Rb3BP2 (C2/c): calculated and measured properties

Volume. Calculations give 31.79 Å³/atom with r2SCAN+rVV10, 32.65 Å³/atom with DFT-r2SCAN and 31.44 Å³/atom with HSEsol. Measurements give 32.33 Å³/atom (diffraction).